A neutral P vacancy in AgHgPS4 [Pc] (28-atom cell) was studied in TASK, where its calculated largest E_g near the Fermi energy equals 1.450 eV and its calculated HOMO-LUMO energy gap ΔE_HL equals 0.000 eV. Experimentally, undoped AgHgPS4 (Pc) has a band gap of 2.63 eV (optical band gap).